Computed values

Compound & Space group & System & Functional & Result & measured \\
\hline
orthorhombic LaLu2O4 & Cmcm, orthorhombic & - & LDA (VWN) & density of states within about 0.4 eV of the Fermi level 0.264 states/eV per atom & - \\
trigonal TiWAl10 & P312, trigonal & +1.5% biaxial strain in the (0001) plane, other dimensions held & rVV10 & density of states within about 0.4 eV of the Fermi level 0.516 states/eV per atom; spin polarisation near the Fermi level -0.96 % & - \\
orthorhombic Os4O5 & Cmcm, orthorhombic & - & HSE06 & density of states within about 0.4 eV of the Fermi level 0.400 states/eV per atom & - \\
Ni2SSe & P42/mcm & - & WC & density of states within about 0.4 eV of the Fermi level 0.769 states/eV per atom; energy relative to the P-4m2 order -2.731 meV/atom & - \\
monoclinic W3MoGe2Si6 & Pm, monoclinic & +1% uniaxial strain along [010] & AM05 & density of states within about 0.4 eV of the Fermi level 0.157 states/eV per atom & - \\
LuIn3 & Pm-3m & - & TASK & density of states within about 0.4 eV of the Fermi level 0.379 states/eV per atom & - \\
trigonal Hf5NbAl2C4 & P3m1, trigonal & - & r2SCAN & density of states within about 0.4 eV of the Fermi level 0.261 states/eV per atom & - \\
tetragonal GdCo2Ge2 & I4/mmm, tetragonal & +4.5% shear strain between [001] and [100] & PBEsol+SOC & density of states within about 0.4 eV of the Fermi level 0.756 states/eV per atom; largest spin moment on one atom 6.772 μB; largest orbital moment on one atom, in size 0.049 μB & - \\
orthorhombic Cu2CoS3 & Pmmn, orthorhombic & - & r2SCAN & density of states within about 0.4 eV of the Fermi level 0.582 states/eV per atom & - \\
tetragonal trinickel phosphide & - & +1.2% uniaxial strain along [001] & PBEsol & density of states within about 0.4 eV of the Fermi level 0.645 states/eV per atom; energy relative to the unstrained cell 0.693 meV/atom; uniaxial stress, positive in tension 1.907 GPa & - \\
U3As4 & I-43d & - & r2SCAN & density of states within about 0.4 eV of the Fermi level 0.970 states/eV per atom; spin polarisation near the Fermi level 84.56 %; largest spin moment on one atom 2.127 μB & ordered moment = 1.82 μB (for U, neutron diffraction) \\
orthorhombic FeNi7B4 & Cmm2, orthorhombic & +1.5% shear strain between [001] and [010] & PBEsol & density of states within about 0.4 eV of the Fermi level 0.704 states/eV per atom; spin polarisation near the Fermi level -10.87 %; largest spin moment on one atom 1.628 μB; energy relative to the unstrained cell 0.643 meV/atom; shear stress 1.610 GPa & - \\
orthorhombic La2SbS & Imma, orthorhombic & on the lattice of La2SbSe & PBEsol & density of states within about 0.4 eV of the Fermi level 0.448 states/eV per atom & - \\
Rh2Co & C2/m & - & PBEsol & density of states within about 0.4 eV of the Fermi level 1.440 states/eV per atom; spin polarisation near the Fermi level 4.55 %; largest spin moment on one atom 1.675 μB & - \\
rhombohedral MnIr3O8 & R-3m, rhombohedral & +2% uniaxial strain along [11-20] & LDA & density of states within about 0.4 eV of the Fermi level 0.699 states/eV per atom; spin polarisation near the Fermi level 1.61 %; largest spin moment on one atom 2.535 μB & - \\
monoclinic Sr2CoB2O6 & C2/m, monoclinic & +3% biaxial strain in the (001) plane, other dimensions held & PBEsol & density of states within about 0.4 eV of the Fermi level 0.355 states/eV per atom; spin polarisation near the Fermi level -98.62 %; largest spin moment on one atom 2.584 μB; energy relative to the unstrained cell 21.87 meV/atom; mean in-plane stress, positive in tension 8.049 GPa & - \\
FeRh2Al & P4/mmm & spins up-up-down & r2SCAN & density of states within about 0.4 eV of the Fermi level 0.484 states/eV per atom; spin polarisation near the Fermi level -17.42 %; largest spin moment on one atom 3.594 μB; energy relative to the parallel start 131.9 meV per Fe atom & - \\
monoclinic W2Sn3Se10 & C2/m, monoclinic & - & r2SCAN+rVV10 & density of states within about 0.4 eV of the Fermi level 0.417 states/eV per atom & - \\
trigonal TaSn2Pt2Se10 & P-3m1, trigonal & -0.8% uniaxial strain along [1-100] & rVV10 & density of states within about 0.4 eV of the Fermi level 0.288 states/eV per atom; energy relative to the unstrained cell 0.422 meV/atom; uniaxial stress, positive in tension -0.725 GPa & - \\
orthorhombic Ti6MoAl5 & Cmmm, orthorhombic & - & r2SCAN & density of states within about 0.4 eV of the Fermi level 0.815 states/eV per atom & - \\
tetragonal Ni9AuBi2 & P4/mmm, tetragonal & - & r2SCAN & density of states within about 0.4 eV of the Fermi level 0.880 states/eV per atom; spin polarisation near the Fermi level -32.30 %; largest spin moment on one atom 0.701 μB & - \\
tetragonal PdTa2O6 & P4_2/mnm, tetragonal & - & LDA & density of states within about 0.4 eV of the Fermi level 0.477 states/eV per atom & - \\
monoclinic TiVNb16 & C2/m, monoclinic & - & PBEsol & density of states within about 0.4 eV of the Fermi level 1.444 states/eV per atom & - \\
URh2Si2 & Fmmm & +2.25% biaxial strain in the (110) plane & TM & density of states within about 0.4 eV of the Fermi level 0.948 states/eV per atom; largest spin moment on one atom 2.024 μB & unstrained URh2Si2 (ThCr2Si2 type, I4/mmm): ordered moment = 1.95 μB (for U) \\